DFT results

CdZn2O3 (C2), (100) surface, 5.1 Å film / PBE / electron affinity 4.4 eV
Ge2SSe, 2D sheet / LDA / electron affinity 3.5 eV
Sb2SeTe2 (R-3m), 2D sheet, 2 layers thick / HSEsol / electron affinity 4.8 eV
HgSeTeZn(11-20) surface (P3m1), t_film = 4.3 Å / r2SCAN / electron affinity 3.6 eV
MoAsBr (R3m), sheet, 1 layer / rev-vdW-DF2 (remark: doubtful) / electron affinity 5.4 eV
Al5As4P(11-20) surface (R3m), t_film = 8.0 Å / PBE+D3 / electron affinity 4.3 eV
α-germanium selenide, 2D sheet, 4 layers thick / rev-vdW-DF2 / electron affinity 3.9 eV; vs experiment: GeSe (Pnma): electron affinity = 4.27 eV (ionisation energy less the band gap)
sphalerite zinc selenide(110) surface, t_film = 12.2 Å / HSE06 / electron affinity 3.6 eV; vs experiment: electron affinity = 4.12 eV ((110) face, photoemission ionisation energy minus band gap)
CdPbSe2(100) surface (Pmn21), t_film = 6.1 Å / PBEsol / electron affinity 4.2 eV
BrCdNZn(11-20) surface (R3m), t_film = 5.2 Å / PBE / electron affinity 4.3 eV
Cl2CsRb(110) surface (P4/mmm), t_film = 10.1 Å / PBE+D3(BJ) / electron affinity 1.1 eV
gallium(II) sulfide (P-6m2), 2D sheet, 4 layers thick / r2SCAN+D3(BJ) / electron affinity 3.9 eV
GeSiSn2(11-20) surface (R3m), H-capped slab of thickness 8.6 Å / r2SCAN+D3(BJ) / electron affinity 3.4 eV
Bi2Sb2SeTe2S3, sheet / PBE+D3 / electron affinity 4.9 eV
zinc-blende CdS (F-43m), (110) surface, 14.4 Å film / r2SCAN / electron affinity 4.4 eV; vs experiment: CdS (P63mc): electron affinity = 4.8 eV (single crystal, photoemission)
HfSSe (P3m1), sheet, 3 layers / HSE06@PBE / electron affinity 4.7 eV
CuLiO2(100) surface (C2/m), t_film = 10.0 Å / HSEsol (remark: doubtful: the step to a band edge, which was taken from another method's bands, may not hold here) / electron affinity 5.5 eV
indium phosphide, (110) slab, ≈8 Å thick, In → Y substitution at the outermost In sites / PBEsol / electron affinity 3.9 eV
AlAs2In2P(11-20) surface (P3m1), t_film = 8.4 Å / PBEsol+D3 / electron affinity 3.9 eV
Pt4S7Se, 2D sheet / PBEsol (remark: doubtful) / electron affinity 4.7 eV
ZnCl2 (P42/nmc), sheet, 5 layers / HSE06@PBE / electron affinity 3.4 eV
rutile GeO2 (P42/mnm), (001) surface, 7.2 Å film / PBE0@PBE / electron affinity 5.9 eV
CdTe3Zn2(11-20) surface (P3m1), t_film = 4.5 Å / PBEsol / electron affinity 3.1 eV
As3SbSe3Te3, 2D sheet / revPBE (remark: doubtful) / electron affinity 4.6 eV
MoSeTe (P63mc), 2D sheet, thickness 1 layer / PBE+D3(BJ) (remark: doubtful) / electron affinity 4.1 eV
SnO2 (P3221), (0001) surface, 6.3 Å film / PBE+D3 / electron affinity 6.3 eV; vs experiment: SnO2 (P42/mnm): electron affinity = 4.8 eV
AlAs2Ga2Sb(010) surface (Imm2), t_film = 10.3 Å / PBEsol / electron affinity 4.3 eV
AsGa3P2(11-20) surface (P3m1), t_film = 3.9 Å / LDA / electron affinity 4.0 eV
aluminum tantalate(110) surface (C2/m), t_film = 3.6 Å / PBE / electron affinity 3.1 eV
cubic zinc telluride(110) surface, t_film = 12.9 Å / HSE06 / electron affinity 3.0 eV; vs experiment: ZnTe (F-43m): electron affinity = 3.5 eV (approximate value)
rock-salt barium telluride(110) surface, t_film = 19.7 Å / PBEsol / electron affinity 2.8 eV; vs experiment: BaTe (cubic, Fm-3m): electron affinity = 1.43 eV (298 K)
GaInS2 (P-3m1), 2D sheet, thickness 1 layer / HSE06@PBE (remark: doubtful) / electron affinity 4.3 eV